| Compound | Space group | Case | Theory | Result | experiment |
|---|---|---|---|---|---|
| Pb2ZrTiO6 | I4mm | - | GGA-PBE | wavenumber of the lowest-lying optical phonon at the Brillouin zone centre (negative if imaginary) 22.25 1/cm; relative permittivity εr (electronic contribution, averaged over directions) 6.411; isotropically averaged refractive index n(λ → ∞) 2.532; optical anisotropy Δn (ne − no) -0.073 | PbZr0.5Ti0.5O3 (alloy, P4mm): refractive index 2.54 (film, ellipsometry at 633 nm); PbZr0.5Ti0.5O3 (perovskite, P4mm): electronic permittivity 5.64 (film, spectroscopic ellipsometry) |
| 2H-WSe2 | P63/mmc | -3.6% biaxial strain in the (0001) plane | PBE+D3(BJ) | (0001) out-of-plane strain 1.436 % | - |
| LuYTi2O6 | P4/mmm | on the lattice of LuYAl2O6 | PW91 | density of states within about 0.2 eV of the Fermi energy 0.318 states/eV per atom | - |
| NbW2S6 | - | free-standing 2D crystal, in-plane strain: +2%, biaxial | GGA-PBE | work function 5.8 eV | - |